Simulation summary

r2SCAN+rVV10 gives Mn2GeTaSe6 [P-1] a net moment of 0.0 μB/atom.
r2SCAN+U gives Cu8Al4CrGeO14 [Cm] a theoretical least direct gap of 1.25 eV.
DFT-r2SCAN predicts that GeTaO4 [Fmm2] has a net moment of 0.0 μB/atom.
r2SCAN+U predicts that NaV(SO4)F2 [P21/c] has a shear modulus of 24 GPa and a Young's modulus of 57 GPa.
r2SCAN+U gives TiRuO4 [I4_1/a] a largest atomic moment of 0.99 μB, a magnetisation of 0.00 T and a lead of parallel spins over the best other order of -152 meV per magnetic atom.
r2SCAN+rVV10 predicts that the (11-26) surface of Sn2TeS [R-3m] (remark: perhaps lowered by a distortion) has a surface energy of 0.3 J/m2.
G0W0@HSE06 with spin-orbit coupling gives HfRuPo [F-43m] (start: HSE06) a margin of the class by G0W0 of 0.28 eV, an inversion energy by G0W0 (negative if inverted) of -1.16 eV and a lasting inversion energy by G0W0 of -0.28 eV.
r2SCAN+rVV10 predicts that WSb2Se5 [P1] has a volume of 27 Å³/atom.
DFT-r2SCAN gives Ba3La2Sb4 [I4/mmm] an energy of formation of -1.1 eV/atom.
r2SCAN+U predicts that BaFe2TiO6 [Cm] has an energy of formation of -2.5 eV/atom.
DFT-r2SCAN predicts that Mo2SiO6 [P42/mnm] has a net moment of 0.0 μB/atom.
DFT-r2SCAN predicts that In2AlO4 [P-3m1] has an energy of formation of -2.2 eV/atom.
DFT-r2SCAN gives BaFeTe3 [Aea2] a net moment of 0.0 μB/atom.
r2SCAN+U+rVV10 predicts that cubic perovskite TlMnCl3 [Pm-3m] has a volume of 25 Å³/atom.
r2SCAN+rVV10 gives Ti2VTeSe4 [P-1] a volume of 22 Å³/atom.
r2SCAN+DMFT at 600 K with a fixed double counting gives Hf3Ti4Fe16Sb [P-43m] (double counting: fixed, bands: r2scan, kelvin: 600) a magnetic ions' share of the states at the poorer edge of the gap by DMFT, taken as 0 if there is no gap or a wide band sets it of 0.00 %.
r2SCAN+U predicts that CoInGaO4 [R3m] has a gain of a spin spiral over the lowest collinear order of 3.0 meV per magnetic atom, a twist of the spin spiral of 360 ° per nm, a period of the spin spiral of 10 Å and an angle from collinear of the spiral's nearest spins that turn of 60 °.
DFT-PBEsol predicts that Sb2Te3 [R-3m] has a shear modulus of 24 GPa and a Young's modulus of 60 GPa. Measurements on it find a shear modulus of 18 GPa (polycrystal, 300 K, resonant ultrasound) and a Young's modulus of 45 GPa (polycrystal, 300 K, resonant ultrasound).
r2SCAN+U gives TiSi2O5 [P1] (remark: the magnetic order is undecided) a largest atomic moment of 0.69 μB, a magnetisation of 0.11 T and a lead of parallel spins over the best other order of 0.0 meV per magnetic atom.
DFT-HSE06 gives Hf3V2O8 [P2/c] a theoretical least direct gap of 2.68 eV.
r2SCAN+rVV10 predicts that AlWO5 [P2_1/c] (remark: the magnetic order is undecided) has a largest atomic moment of 0.52 μB, a magnetisation of 0.07 T, a size of the spin polarisation at Fermi level of 57 % and a lead of parallel spins over the best other order of 0.0 meV per magnetic atom.
r2SCAN+rVV10 predicts that Cs6Te2S [I4/mmm] has a shear modulus of 4 GPa and a Young's modulus of 12 GPa.
DFT-HSE06 gives MgB2C6 [P2_1/c] a theoretical least direct gap of 0.54 eV.
DFT-r2SCAN predicts that NbMn [Pm-3m] has a density of 8.64 g/cm³, a cohesive energy of 4.81 eV/atom and a states at Fermi level of 0.297 per eV per atom.
DFT-r2SCAN gives MgAlNbWN4 [Pbcm] a bulk modulus of 293 GPa.
r2SCAN+U predicts that Ni2MnTiO6 [R3] has a bulk modulus of 211 GPa.
DFT-r2SCAN predicts that Ca3RhBi3 [P-6m2] has a density of 6.87 g/cm³, an energy above competing phases of 113 meV/atom, a cohesive energy of 3.37 eV/atom and a states at Fermi level of 0.54 per eV per atom.
RPBE predicts that Be2B6O11 [P-1] (compare: mixture) has a volume in RPBE of 7.44 Å³ per atom and a formation energy in RPBE of -2.242 eV per atom.
r2SCAN+U predicts that NiCr3O6 [R-3m] has a theoretical band gap of 0.0 eV.
DFT-r2SCAN gives ScPd4Al3 [R-3m] an energy of formation of -0.9 eV/atom.
r2SCAN+U predicts that Cu3FeSc3RhO9 [P3m1] (remark: the magnetic order is undecided) has a largest atomic moment of 3.81 μB, a magnetisation of 0.09 T and a lead of parallel spins over the best other order of -263.6 meV per magnetic atom.
DFT-r2SCAN predicts that FePd6AlB [P4/n] has an energy of formation of -0.4 eV/atom.